According to r2SCAN, rutile VO2 (space group P42/mnm) has a volume of 9.7 Å³ per atom. As measured, it has a volume of 9.77 Å³/atom (diffraction). At the r²SCAN+rVV10 level, TlCuS (space group Pnma) shows a net moment of 0.00 μB per atom. At the r2SCAN level, Zr7Ni8Sb8 (space group F-43m) (elements: metals) (remark: another defect is cheaper) shows an energy of the cheapest swap of two unlike atoms of 1.27 eV. According to HSE06, Li₄AgGaAs₂Se (space group Cccm) has a volume of 18.6 Å³ per atom. According to r2SCAN, the (010) surface of Zr3Ni2Si3 (space group Cmcm) (no spin) has a surface energy of 1.89 J/m². According to DD-r²SCANH with spin-orbit coupling, BeZnPo₂ (space group I4̄2d) has a theoretical band gap of 0.73 eV. At the r2SCAN level, CoGeTe (space group R3) (remark: the magnetic order is undecided) shows a largest atomic moment of 1.17 μB, a magnetisation of 0.00 T and a size of the spin polarisation at Fermi level of 0.00 %. At the r²SCAN+rVV10 level, InGa₃As₃P (space group Pmn2₁) shows a net moment of 0.00 μB per atom. At the r²SCAN+rVV10 level, CsLiCuBi (space group P-3m1) shows a volume of 33.0 Å³ per atom. According to r2SCAN, TaW (space group Pm3̄m) has an energy of formation of -0.10 eV per atom. At the r2SCAN level, CaPtGa₄ (space group Cmcm) shows a net moment of 0.00 μB per atom. According to r2SCAN, Yb6Cu22Zn (space group Immm) has a density of 9.53 g/cm³, an energy above competing phases of 35 meV/atom, a cohesive energy of 3.58 eV/atom and a states at Fermi level of 0.54 per eV per atom. According to r2SCAN, Ta₂Sb (space group P4/nmm) has an energy of formation of -0.12 eV per atom. According to r²SCAN+D4, ScIrTe₄ (space group P2/m) has a volume of 27.3 Å³ per atom. According to r2SCAN, RuZn (space group R3̄m) has a net moment of 0.00 μB per atom. At the r²SCAN+rVV10 level, the (213̄1) surface plane of YGa₃Te₆ (space group P3̄1c) shows a surface energy of 0.35 J/m². According to r²SCAN+rVV10, YBiSe₃ (space group R3m) has a net moment of 0.00 μB per atom. According to r2SCAN, chalcopyrite BeSiN2 (space group I-42d) has a bulk modulus of 236 GPa. At the r2SCAN level, NaLiSrRuSi (space group P4/nmm) shows a net moment of 0.00 μB per atom. At the r²SCAN+rVV10 level, the (001) surface plane of Ag₂HgSnS₄ (space group I4̄) (remark: may be polar) shows a surface energy of 0.52 J/m². According to r2SCAN, MnTa₃O₆ (space group Immm) has a largest atomic moment of 4.26 μB, a magnetisation of 0.00 T, a size of the spin polarisation at Fermi level of 0.00 % and a lead of parallel spins over the best other order of -11 meV per magnetic atom. According to r2SCAN, Ca₉In₂O₁₂ (space group P1) has an energy above competing phases of 49 meV/atom. According to r²SCANh, Hf₁₅Ti₇WMoO₄₈ (space group Cmm2) has a theoretical band gap of 1.70 eV. According to r2SCAN, Ir₁₀Au₂₂Be₁₅ (space group Pm) has a volume of 13.9 Å³ per atom.